Relaxed structures from a DFT study of Be on Nb's site in Nb2O5 (C2/c)

They can include metastable forms and reference structures, such as a clean host or a free molecule. Learned potentials proposed many of the starting structures, and made any amorphous part.

A periodic cell (BeNb19O50, charge -2, net moment 1 μB), relaxed in DD-RSH-CAM with forces of up to 0.21 eV/Å left:
70
Lattice="6.3972 -7.3394 0.0298 -7.8231 -2.4465 5.3619 -4.9713 -7.3394 -5.4214" pbc="T T T"
Nb -0.744 -13.52 -4.08
Nb -3.523 -11.025 -4.067
O 1.002 -13.961 -4.044
Be 2.102 -12.907 -4.027
O -1.737 -15.026 -3.37
O -1.737 -10.14 -3.416
O 2.149 -11.938 -2.824
O -4.197 -9.529 -2.84
O -0.804 -12.473 -2.607
O -7.143 -10.039 -2.641
O -0.783 -7.612 -2.623
O -3.272 -11.918 -2.031
O 3.176 -9.473 -2.005
O -3.232 -7.053 -1.864
Nb -1.396 -10.989 -1.399
Nb -7.812 -8.547 -1.416
Nb -4.216 -8.534 -1.358
O -6.042 -7.919 -1.385
Nb -1.513 -6.142 -1.425
Nb -4.182 -13.418 -1.334
O -5.997 -12.894 -1.343
Nb 2.192 -11.006 -1.327
O 0.393 -10.364 -1.349
Nb 2.132 -6.092 -1.312
O 0.364 -5.54 -1.334
O -8.751 -11.966 -0.802
O -2.485 -14.382 -0.657
O -2.43 -9.473 -0.711
O 3.958 -7.021 -0.654
O -2.44 -4.561 -0.691
O -4.91 -10.039 -0.113
O 1.494 -7.603 -0.073
O -4.901 -5.142 -0.12
O 1.451 -2.759 -0.144
O -4.973 -14.975 0.001
O -7.801 -9.528 0.043
O -7.872 -14.423 0.074
O -1.438 -11.961 0.055
O -1.435 -7.071 0.104
O -1.463 -2.181 0.081
O -10.18 -10.344 0.457
O -3.936 -12.566 0.673
O -3.941 -7.667 0.703
O 2.418 -5.215 0.674
O -3.948 -2.771 0.667
Nb -8.626 -11.028 1.244
O -6.731 -11.656 1.263
O -0.353 -9.206 1.326
Nb -2.184 -8.581 1.297
O -6.728 -6.742 1.298
Nb -8.572 -6.148 1.329
O -0.36 -4.295 1.348
Nb -2.153 -3.712 1.311
Nb -4.99 -11.041 1.351
Nb 1.431 -8.611 1.386
Nb -4.977 -6.109 1.381
O -3.148 -10.088 2.009
O -3.087 -5.23 1.986
O -9.364 -7.567 2.091
O -5.648 -9.568 2.59
O 0.767 -7.119 2.642
O -5.567 -4.671 2.598
O -2.14 -7.624 2.787
O -8.533 -5.06 2.753
O -4.653 -2.129 3.337
O -4.644 -7.052 3.351
Nb -2.853 -10.975 4.005
O -1.052 -10.346 4.047
Nb -2.851 -6.123 4.007
Nb -5.664 -3.592 4.093

A periodic cell (BeNb19O50, charge +1, net moment 2 μB), relaxed in HSE06 with forces of up to 0.21 eV/Å left:
70
Lattice="6.3972 -7.3394 0.0298 -7.8231 -2.4465 5.3619 -4.9713 -7.3394 -5.4214" pbc="T T T"
Nb -0.684 -13.503 -4.06
Nb -3.554 -10.997 -4.141
O -5.429 -6.754 -3.807
O -1.747 -10.051 -3.437
O -1.757 -15.006 -3.335
Be -4.042 -6.184 -3.267
O -4.261 -9.484 -2.885
O 2.186 -11.993 -2.796
O -0.819 -7.508 -2.678
O -0.818 -12.395 -2.604
O -7.154 -10.046 -2.588
O -3.294 -11.812 -2.115
O 3.199 -9.454 -2.008
O -3.337 -6.956 -2.01
Nb -1.344 -10.867 -1.492
Nb -4.142 -13.271 -1.408
Nb 2.207 -10.983 -1.353
O 0.397 -10.248 -1.374
Nb -7.847 -8.517 -1.428
Nb -4.23 -8.543 -1.389
Nb -1.432 -6.102 -1.365
O -6.01 -12.896 -1.285
O -6.086 -7.936 -1.307
Nb 2.153 -6.052 -1.325
O 0.359 -5.46 -1.323
O -2.461 -9.413 -0.763
O -2.556 -14.348 -0.654
O -8.849 -11.875 -0.724
O -2.419 -4.552 -0.716
O 3.96 -6.979 -0.627
O -4.948 -10.076 -0.159
O -4.906 -5.147 -0.172
O 1.446 -2.641 -0.191
O 1.475 -7.576 -0.098
O -1.446 -11.872 0.032
O -7.865 -14.419 0.085
O -7.96 -9.519 0.079
O -1.451 -7.088 0.113
O -1.439 -2.156 0.114
O -3.978 -12.589 0.621
O -10.504 -10.105 0.561
O -10.979 -8.897 0.647
O -3.939 -7.687 0.659
O 2.381 -5.161 0.656
O -3.934 -2.755 0.668
Nb -8.456 -11.04 1.25
O -6.723 -6.774 1.249
Nb -8.43 -5.974 1.178
Nb -4.906 -11.011 1.338
O -0.35 -9.226 1.33
Nb -2.136 -8.584 1.322
Nb -4.91 -6.162 1.296
O -0.376 -4.304 1.324
Nb -2.172 -3.682 1.331
O -6.738 -11.688 1.365
Nb 1.447 -8.57 1.373
O -3.169 -10.117 1.965
O -3.14 -5.22 1.995
O -9.41 -7.481 2.105
O -5.667 -4.634 2.447
O -5.648 -9.532 2.571
O 0.737 -7.085 2.647
O -8.557 -5.114 2.728
O -2.173 -7.601 2.803
O -4.66 -6.99 3.345
O -4.685 -2.123 3.348
Nb -5.714 -3.638 3.907
Nb -2.886 -10.953 4.035
O -1.096 -10.318 3.957
Nb -2.867 -6.086 4.033

A periodic cell (BeNb19O50, charge +2, atomic moments summing to 0.9 μB), relaxed in r2SCAN with forces of up to 0.92 eV/Å left:
70
Lattice="6.3972 -7.3394 0.0298 -7.8231 -2.4465 5.3619 -4.9713 -7.3394 -5.4214" pbc="T T T"
Nb -3.564 -11.021 -4.17
Nb -0.66 -13.527 -4.125
O -5.357 -6.837 -3.892
O -1.746 -15.036 -3.387
O -1.745 -10.088 -3.447
O -4.289 -9.487 -2.965
Be -4.332 -6.149 -2.972
O 2.095 -11.959 -2.834
O -0.78 -12.449 -2.586
O -7.099 -10.077 -2.545
O -0.754 -7.674 -2.525
O -3.287 -11.786 -2.143
O 3.198 -9.421 -2.014
O -3.357 -6.931 -2.009
Nb -1.317 -10.874 -1.521
O 0.289 -5.374 -1.455
Nb -4.17 -13.259 -1.445
Nb -4.242 -8.618 -1.386
Nb -7.8 -8.512 -1.45
Nb -1.477 -6.157 -1.373
Nb 2.088 -6.057 -1.382
O -6.035 -12.798 -1.33
Nb 2.209 -10.945 -1.329
O 0.391 -10.162 -1.332
O -6.04 -7.821 -1.337
O -2.451 -9.414 -0.761
O -2.548 -14.347 -0.741
O -8.894 -11.818 -0.72
O 3.951 -6.972 -0.678
O -2.435 -4.543 -0.744
O -4.987 -10.145 -0.245
O 1.423 -7.584 -0.186
O -4.968 -5.18 -0.244
O 1.423 -2.565 -0.202
O -7.838 -14.388 0.122
O -1.461 -11.897 0.086
O -7.849 -9.522 0.125
O -1.419 -7.061 0.183
O -1.403 -2.165 0.169
O -4.023 -12.709 0.622
O 2.395 -5.201 0.614
O -10.319 -9.709 0.714
O -3.94 -7.744 0.659
O -3.933 -2.791 0.668
O -10.423 -8.433 0.872
O -6.765 -6.904 1.244
Nb -8.45 -6.003 1.156
Nb -8.38 -11.062 1.266
Nb -4.901 -11.056 1.332
O -0.349 -9.333 1.324
Nb -2.124 -8.609 1.34
Nb 1.427 -8.566 1.348
Nb -4.955 -6.209 1.258
O -0.363 -4.428 1.292
Nb -2.154 -3.713 1.325
O -6.704 -11.847 1.374
O -9.477 -7.835 1.782
O -3.155 -10.182 1.943
O -3.19 -5.247 1.976
O -5.768 -4.613 2.347
O -5.698 -9.54 2.468
O 0.678 -7.104 2.582
O -8.569 -5.199 2.787
O -2.17 -7.62 2.862
O -4.693 -6.959 3.336
O -4.659 -2.099 3.353
Nb -5.712 -3.649 3.851
Nb -2.837 -10.966 4.037
O -1.075 -10.204 3.975
Nb -2.887 -6.063 4.015

A periodic cell (BeNb19O50, charge +1), relaxed in DD-RSH-CAM with forces of up to 0.22 eV/Å left:
70
Lattice="6.3972 -7.3394 0.0298 -7.8231 -2.4465 5.3619 -4.9713 -7.3394 -5.4214" pbc="T T T"
Nb -0.693 -13.497 -4.065
Nb -3.553 -10.989 -4.134
O -5.448 -6.729 -3.795
O -1.742 -10.042 -3.432
O -1.76 -14.998 -3.327
Be -4.061 -6.197 -3.24
O -4.248 -9.495 -2.863
O 2.199 -12.013 -2.765
O -0.841 -7.499 -2.7
O -0.839 -12.383 -2.625
O -7.172 -10.034 -2.611
O -3.298 -11.82 -2.123
O 3.201 -9.468 -2.017
O -3.354 -6.972 -2.003
Nb -1.341 -10.864 -1.511
Nb -4.133 -13.274 -1.41
O 0.401 -10.283 -1.379
Nb -4.229 -8.556 -1.378
Nb -7.851 -8.522 -1.438
Nb -1.434 -6.11 -1.375
O -6.004 -12.935 -1.28
Nb 2.218 -10.992 -1.343
O -6.091 -7.973 -1.308
Nb 2.159 -6.059 -1.315
O 0.357 -5.503 -1.327
O -2.461 -9.42 -0.76
O -2.552 -14.342 -0.657
O -8.837 -11.889 -0.719
O -2.413 -4.561 -0.716
O 3.962 -6.989 -0.62
O 1.462 -2.638 -0.173
O -4.936 -10.068 -0.135
O 1.492 -7.57 -0.076
O -4.885 -5.134 -0.145
O -1.456 -11.871 0.004
O -7.88 -14.431 0.067
O -7.979 -9.522 0.06
O -1.467 -7.094 0.089
O -1.453 -2.164 0.087
O -3.974 -12.573 0.614
O -10.514 -10.127 0.572
O 2.371 -5.149 0.65
O -10.981 -8.932 0.675
O -3.942 -7.674 0.657
O -3.933 -2.745 0.665
Nb -8.46 -11.028 1.238
O -6.717 -6.728 1.244
Nb -8.424 -5.946 1.161
Nb -4.901 -11.005 1.347
O -0.352 -9.187 1.329
Nb -2.143 -8.575 1.313
Nb -4.901 -6.152 1.308
O -0.378 -4.263 1.319
Nb -2.177 -3.673 1.323
O -6.74 -11.644 1.366
Nb 1.449 -8.564 1.381
O -3.172 -10.101 1.968
O -3.132 -5.209 2.001
O -9.398 -7.479 2.09
O -5.646 -4.64 2.475
O -5.629 -9.539 2.595
O 0.754 -7.086 2.657
O -8.564 -5.087 2.695
O -2.186 -7.592 2.781
O -4.658 -7.001 3.343
O -4.691 -2.13 3.346
Nb -5.708 -3.644 3.922
Nb -2.886 -10.959 4.025
O -1.093 -10.352 3.958
Nb -2.863 -6.096 4.029
